DFT-PBEsol predicts that NiLi (#166) (lattice parameters set to MgNi values) has a spin polarisation in the vicinity of the Fermi level of -33.29 %, a largest atomic spin magnetic moment of 0.141 μB, an orientationally averaged unscreened plasma frequency of 3.615 eV, a free-carrier plasma energy in the ab plane of 4.374 eV, a Drude plasma energy ħω_p along the c axis of 0.966 eV and a directionally averaged resistivity–mean free path product of 15.38 10⁻¹⁶ Ω m².
DFT-r2SCAN gives AgPtPd2 (P4/mmm) a cell volume per atom of 15.5 Å³ per atom.
DFT-r2SCAN gives ScSe (#194) a cell volume per atom of 20.6 Å³ per atom. Experiment gives ScSe (Fm-3m) a volume of 20.09 Å³/atom (diffraction).
DFT-PBEsol predicts that In2Cu2Sb (#164) has a computed electronic band gap of 0.00 eV.
DFT-HSE06 gives SnAuCu (#216) a cell volume per atom of 20.3 Å³ per atom.
HISS+SOC predicts that Sr2Se3 (#109) (lattice parameters set to Ba2Se3 values) has a computed min. direct gap of 1.877 eV.
DFT-PBEsol predicts that In2ScYN4 (#99) ((001)-plane biaxial strain: +1%) has a cell volume per atom of 12.9 Å³ per atom.
DFT-PBEsol predicts that RuY2Si (#38) has a DOS within ~0.2 eV of EF of 0.622 states/eV per atom, a mean carrier speed at the Fermi energy of 3.009 10⁵ m/s, an isotropic shear modulus μ (Hill approximation) of 33.05 GPa, a Young's modulus (Voigt–Reuss–Hill average) of 88.48 GPa, a polycrystalline Poisson's ratio ν (Hill average) of 0.339 and a vL (polycrystal) of 4.745 km s⁻¹.